Calculated properties

MnP-type GePd (space group Pnma) (uniaxially strained by -0.75% along [001]) was studied in DFT (PBE), where its lattice constant a equals 5.874 Å, its lattice constant b equals 3.581 Å, its lattice constant c equals 6.300 Å, its density equals 8.976 g/cm³, its mean distance to the nearest neighbour equals 2.521 Å and its shortest distance from Ge to its first shell of neighbours equals 2.521 Å. Measurements on GePd (Pnma) find a = 5.8, b = 3.5 Å (powder, X-ray diffraction, on the paper's own axes). Within DFT (PBE), CSn5 (space group Imm2) (at a pressure of 2 GPa) is found to have a theoretical band gap of 0.00 eV. Within AM05, HfN3Zr2 (space group C2/m) ([100]–[010] shear strain: +6.75%) is found to have a density of states within about 0.4 eV of the Fermi level of 0.307 states/eV per atom. Within DFT (r2SCAN), N7Sc5Y2 (space group R-3m) (-2.25% (0001) biaxial strain, out-of-plane dimension fixed) is found to have a mean distance to the nearest neighbour of 2.264 Å, a shortest distance from N to its first shell of neighbours of 2.249 Å and a longest distance from N to its first shell of neighbours of 2.349 Å. GePtZr (space group F-43m) (at a pressure of 2 GPa) was studied in SCAN, where its volume equals 18.9 Å³/atom. Experiment gives GePtZr (Pnma) at ambient pressure a volume of 16.91 Å³/atom (295 K, diffraction). AuC2N2Na (space group R-3) ((0001)-plane biaxial strain: -0.5%) was studied in DFT (PBEsol), where its volume equals 16.8 Å³/atom. GaAlP2 (space group R3m) was studied in DFT (PBE), where its lowest optical phonon at the zone centre (negative if imaginary) equals 93.76 cm⁻¹. Cu5In (space group P-6m2) was studied in DFT (PBEsol), where its volume equals 13.4 Å³/atom. Within PBE0, CdMgSc4Se8 (space group F-43m) is found to have a theoretical smallest direct gap of 2.370 eV. AgGaSSe (space group C2) (C2 order) was studied in DFT (PBE), where its energy of formation equals -0.48 eV/atom. An ultrathin sheet of Bi2Te3 was studied in DFT (LDA), where its theoretical smallest direct gap equals 1.191 eV. Within DFT (PBEsol), BaO3Ta (space group Pm-3m) (fixed BaPaO3 cell) is found to have a mean distance to the nearest neighbour of 2.404 Å and a mean distance from the Ta site to its 6 nearest neighbours of 2.220 Å.